DFT results

wurtzite GaN [P63mc]
functional: DFT (PBE)
remark: doubtful: it includes the strain energy of another functional's geometry
heat of formation: -0.37 eV/atom
observed: formation enthalpy = -37.7 kcal/mol (N2 equilibrium pressure)

Al, (110) face, 7.1 Å slab
functional: r2SCAN meta-GGA
remark: doubtful: it includes the strain energy of another functional's geometry
surface formation energy: 1.06 J/m²
observed: Al (Fm-3m): mean surface energy = 1.1 J/m² (300 K, approximate)

Pb3S2Se [C2/m], (100) surface, 19.3 Å film
functional: HSE06 hybrid DFT
electron affinity χ: 3.85 eV

InAlN$_2$ [P3m1], substitutional magnesium on the aluminum site (Mg$_{Al}$) (site 1 of 3), 1 of 9 replaced
functional: DFT (PBEsol)
a: 3.323 angstrom
c-axis lattice parameter: 16.34 angstrom
average of the 4 shortest interatomic distances from the doping site: 2.126 angstrom
relative change in volume per atom: 0.856 %

NaFeAs [P4/nmm], (100) face, 9.7 Å slab
functional: PET-OMat-S (machine-learned potential)
surface formation energy: 0.70 J/m²

Hf$_4$ZrN$_5$ [Immm], (010) face, 4.5 Å slab
functional: DFT (PBE)
work function Φ: 2.82 eV

WMoO$_6$ [Pmn2$_1$], isolated sheet, 1-layer
functional: DFT (PBE)
effective mass of electrons: 0.49 mₑ

fcc Ca, (110) face, 5.8 Å slab
functional: DFT (PBEsol)
DOS near E$_F$ (about ±0.2 eV): 1.621 states/eV per atom

Al$_2$GaBAs$_4$ [P$\bar{4}$2m]
functional: DFT (PBE)
hole effective mass (harmonic mean over directions): 0.165 mₑ
E$_{mix}$ (ref. Al$_3$GaAs$_4$ and GaB$_3$As$_4$, both P$\bar{4}$3m): 65.01 meV atom⁻¹
G$_{VRH}$: 48.59 GPa
VRH-averaged elastic modulus E: 119.8 GPa
maximum phonon frequency at Γ (simulation cell): 511.9 cm-1
Poisson's ratio (Hill): 0.232

CuAu-I-type PtMn, (110) face, 10.1 Å slab
functional: DFT (PBEsol)
remark: not the ground state
work function Φ: 4.74 eV

cinnabar (HgS), substitutional antimony on the sulfur site (Sb$_{S}$), 1 of 12 replaced
functional: HSE06 hybrid DFT
remark: doubtful
calculated widest band gap in the vicinity of the Fermi level: 0.854 eV
observed: undoped HgS (P3121): band gap = 2.0 eV (red form)

InGa$_2$AlAs$_4$ [R3m], (11$\bar{2}$0) face, 4.1 Å slab
functional: PET-OMAD-S (machine-learned potential)
surface formation energy: 0.54 J/m²

orthorhombic CrAs
functional: DFT (PBE)
DOS near E$_F$ (about ±0.4 eV): 0.584 states/eV per atom
spin polarization ratio near the Fermi energy: 6.62 %
maximum spin magnetic moment on a single atom: 2.341 Bohr magnetons
observed: ordered moment = 1.7 μB (orthorhombic MnP-type, powder, for Cr, neutron diffraction)

CoNi$_2$Si$_6$ [I4/mmm], (100) face, 7.6 Å slab
functional: DFT (PBEsol)
DOS near E$_F$ (about ±0.2 eV): 0.270 states/eV per atom

CdTe, (110) face, 11.5 Å slab
functional: DFT (PBEsol)
surface formation energy: 0.28 J/m²

Zn$_8$S$_4$Se$_3$Te [Pm]
functional: Stillinger-Weber (force field)
G$_{VRH}$: 31.85 GPa
VRH-averaged elastic modulus E: 84.42 GPa
maximum phonon frequency at Γ (simulation cell): 442.0 cm-1